GeBi₂SeTe₃ in Imm2, orthorhombic, at 3 gigapascals / HSE03 (remark: doubtful: the gap is so narrow that the bands may be crossed or inverted) / calculated band gap 0.09 eV
WMoS₄ in P6̄m2, hexagonal / PBE+D3(BJ) / calculated band gap 0.82 eV [observed: WMoS4 (alloy, P63/mmc): band gap 1.4 eV (photoluminescence at ambient conditions)]
SnSiO₄ in Cmmm, orthorhombic, (001) biaxial strain, ε∥ = -3%, ε⊥ = 0 / GW (G₀W₀@PBEsol) / calculated band gap 5.16 eV
Ir₂PtNiSi₄ in Pm, monoclinic / RPBE / calculated band gap 0.00 eV
NbV₂Si₆ in C222, orthorhombic / DFT-PBEsol / calculated band gap 0.00 eV
In2PAs in P-4m2 / GW (G₀W₀@PBE) / calculated band gap 0.82 eV
InAlP₂ in P4̄m2, tetragonal, ε_[110] = -1%, uniaxial / MS2 / calculated band gap 1.77 eV [observed: Al0.5In0.5P (alloy, F-43m): smallest direct gap 2.69 eV (film, 5 K)]
InAlN2 in P3m1, +1.5% uniaxial strain along [1-100] / GW (G₀W₀@PBE) / calculated band gap 1.77 eV [observed: Al0.5In0.5N (alloy, wurtzite, P63mc): optical gap 2.56 eV (film, sputtered on sapphire, degenerate n-type 10^20-10^21 cm-3, Burstein-Moss shifted)]
NbV₃S₄Se₄ in P3m1, trigonal, in the unit cell of NbMo₃S₄Se₄ / DFT (LDA) / calculated band gap 0.00 eV
YScInN₃ in P3m1, trigonal / B3LYP / calculated band gap 2.68 eV
TaMoSe₄ in P6̄m2, hexagonal, under biaxial strain of +3% in the (0001) plane / revPBE / calculated band gap 0.00 eV
Si₆GeSn₅ in P3m1, trigonal, under biaxial strain of -2% in the (0001) plane / DFT (LDA) / calculated band gap 0.00 eV